Computed values

Formula  Space group  Method  Volume [Å3/atom]  lab value
elemental ruthenium  -  SCAN  13.4  volume 13.57 Å³/atom (diffraction)
cubic AsIn2P  F-43m  PET-OMat-S+D3(BJ) (machine-learned potential)  27.0  -